Computed values

| Compound | Space group | System | Theory | Remark | Result | lab value |
|---|---|---|---|---|---|---|
| Hf2InN6Sc3 | Pm | neutral Sc_{Hf} defect (site 1 of 2), 24 atoms per supercell | r2SCAN | - | density of states within about 0.4 eV of the Fermi level 0.162 states/eV per atom | - |
| HfN5Zr5 | P-1 | - | r2SCAN | - | density of states within about 0.4 eV of the Fermi level 0.368 states/eV per atom | - |
| La2Pd4Al3Si | P-4m2 | neutral Al-on-La antisite, 30-atom cell | AM05 | - | density of states within about 0.4 eV of the Fermi level 0.588 states/eV per atom | - |
| Al3LaNi2 | P6/mmm | Sr_{La} defect, 1 out of 9 | HSE06 | - | density of states within about 0.4 eV of the Fermi level 0.492 states/eV per atom | - |
| TaMo6 | R-3 | Pb substituting for Ta, 1 in 5 | HSE06 | - | density of states within about 0.4 eV of the Fermi level 0.441 states/eV per atom | - |
| FeGe2Y | R-3m | neutral Ge_{Fe} defect, 32 atoms per supercell | HSE06 | not the ground state | density of states within about 0.4 eV of the Fermi level 0.281 states/eV per atom; spin polarisation near the Fermi level -11.22 %; net spin moment of the cell 14.94 μB; largest spin moment on one atom 2.645 μB | - |
| HfVCo4 | F-43m | - | HSE06 | - | density of states within about 0.4 eV of the Fermi level 0.419 states/eV per atom; spin polarisation near the Fermi level -21.82 %; largest spin moment on one atom 1.684 μB | - |
| Hf3NiSb2Zr3 | P31m | neutral V_{Sb} defect, 27 atoms per supercell | r²SCAN+SOC | - | density of states within about 0.4 eV of the Fermi level 0.833 states/eV per atom | - |
| Sc5Si3 | P63/mcm | - | optB88-vdW | - | density of states within about 0.4 eV of the Fermi level 0.704 states/eV per atom | - |
| VWPt6 | P-6m2 | - | r2SCAN | - | density of states within about 0.4 eV of the Fermi level 0.777 states/eV per atom | - |
| InNi8Sc3 | P3m1 | neutral V_{Ni} defect (site 1 of 4), 36 atoms per supercell | r²SCAN+rVV10 | - | density of states within about 0.4 eV of the Fermi level 0.772 states/eV per atom | - |
| As3BiHf4Sc4 | I4mm | - | EV93 | - | density of states within about 0.4 eV of the Fermi level 0.761 states/eV per atom | - |
| C4Ta3Zr | I4/mmm | - | MS-PBEl | - | density of states within about 0.4 eV of the Fermi level 0.293 states/eV per atom | - |
| O4TiV | I4_1md | F_{O} defect (next to 1 Ti and 2 V), 1 out of 24 | r2SCAN | - | density of states within about 0.4 eV of the Fermi level 0.206 states/eV per atom; spin polarisation near the Fermi level 99.20 %; net spin moment of the cell 7 μB; largest spin moment on one atom 1.167 μB | - |
| B2GaIr5Mg2 | P4/mbm | Co_{Ir} defect (4-fold site), 1 out of 20 | PBEsol | doubtful | density of states within about 0.4 eV of the Fermi level 0.333 states/eV per atom | - |
| Sr2Pt3Sn | R-3m | Na substituting for Sr, 1 in 8 | vdW-DF2 | - | density of states within about 0.4 eV of the Fermi level 0.418 states/eV per atom | - |
| B4MnNbTa | Imm2 | - | HSE06 | - | density of states within about 0.4 eV of the Fermi level 0.189 states/eV per atom; spin polarisation near the Fermi level -0.55 %; largest spin moment on one atom 3.127 μB | - |
| MgSc2Al9 | P4/mmm | - | OFR2 | - | density of states within about 0.4 eV of the Fermi level 0.374 states/eV per atom | - |
| GeLa8Se7 | I4/mmm | - | r²SCAN+SOC | - | density of states within about 0.4 eV of the Fermi level 0.530 states/eV per atom | - |
| MgCu3Zn9 | P-1 | neutral Mg-on-Cu antisite (next to 2 Cu and 8 Zn), 26-atom cell | HSE06 | - | density of states within about 0.4 eV of the Fermi level 0.263 states/eV per atom | - |
| Nb2Ta3Te4 | Cm | - | HSE06 | - | density of states within about 0.4 eV of the Fermi level 0.433 states/eV per atom | - |
| Al5NiPt4 | Cmmm | - | r²SCAN+rVV10 | - | density of states within about 0.4 eV of the Fermi level 0.355 states/eV per atom | - |
| NbMnRu2 | P4/mmm | - | TASK | - | density of states within about 0.4 eV of the Fermi level 0.522 states/eV per atom; spin polarisation near the Fermi level 56.94 %; largest spin moment on one atom 3.996 μB | - |
| ZrFe6Ge6 | P6/mmm | - | PBEsol | not the ground state | density of states within about 0.4 eV of the Fermi level 0.989 states/eV per atom; spin polarisation near the Fermi level -38.96 %; largest spin moment on one atom 1.367 μB | ordered moment = 1.96 μB (for Fe, 2 K, powder neutron diffraction) |